formula & space group & system & method & remark & result & measured \\
\hline
MoSi2-type AlAu2 & I4/mmm, no. 139 & - & PET-OMAD-S (machine-learned potential) & without LO-TO splitting & top optical phonon 194 cm⁻¹ & - \\
TiPtAu2 & Cmcm & - & DFT (r2SCAN) & - & density of states within about 0.2 eV of the Fermi level 0.686 states/eV per atom & - \\
wurtzite BP & P6_3mc, no. 186 & -1% biaxial strain in the (0001) plane & DFT (r2SCAN) & - & calculated smallest direct gap 3.007 eV & BP (F-43m): smallest direct gap 4.25 eV (film, photo- and electroreflectance) \\
MoTa5Si2 & P-4m2, no. 115 & - & HSE12s+SOC & - & calculated band gap 0.0 eV & - \\
Zn3AuCa2 & Cm, no. 8 & - & DFT (PBEsol) & - & lowest optical phonon at the zone centre (negative if imaginary) 76.57 cm⁻¹; electron-phonon coupling constant λ 0.411; electrons' mean free path at 300 K 5.795 nm & - \\
SnNi3N & Pm-3m, no. 221 & - & hybrid DFT (HSE06) & doubtful: the k-mesh, or the interpolation on it, may be too coarse & density of states within about 0.2 eV of the Fermi level 0.431 states/eV per atom & - \\
Mg2AgGaTe4 & I-42m & - & hybrid DFT (HSE06) & - & calculated band gap 2.1 eV & - \\
Zn2MgS3 & P3m1, no. 156 & - & DFT (PBEsol) & - & elastic Debye temperature 340.8 K & - \\
NiCo4 & Immm, no. 71 & +2.4% biaxial strain in the (100) plane, other dimensions held & hybrid DFT (HSE06) & - & density of states within about 0.2 eV of the Fermi level 0.270 states/eV per atom; spin polarisation near the Fermi level -10.48 %; largest spin moment on one atom 2.229 μB; energy relative to the unstrained cell -0.017 meV/atom; mean in-plane stress, positive in tension 7.203 GPa & - \\
Ti2Hf2CN2 & Imm2, no. 44 & - & MACE-MPA-0 (machine-learned potential) & without LO-TO splitting & top optical phonon 549 cm⁻¹ & - \\
SnAg2S2Te & Imm2, no. 44 & - & PET-OMat-S (machine-learned potential) & - & volume 28 Å³ per atom & - \\
Ga2S3 & Imm2, no. 44 & - & TASK & - & calculated smallest direct gap 3.004 eV & Ga2S3 (Cc): band gap 3.2 eV \\
InNaLi2I4 & P2/m, no. 10 & - & DFT (PBEsol) & - & bulk modulus 20 GPa & - \\
Cu3Li5 & P4/mmm, no. 123 & - & r2SCAN+D3(BJ) & - & density of states within about 0.2 eV of the Fermi level 0.352 states/eV per atom & - \\
InTm2 & P6_3/mmc, no. 194 & at 4 GPa & HISS & doubtful: the cells may be in different spin or electronic states, so their differences needn't come from the stated change & net moment 1.0 μB per atom & - \\
Zn7Se4S2Te & Cm, no. 8 & +3.6% shear strain between [001] and [010] & Stillinger-Weber (force field) & - & energy relative to the unstrained cell 3.585 meV/atom; shear stress 1.398 GPa & - \\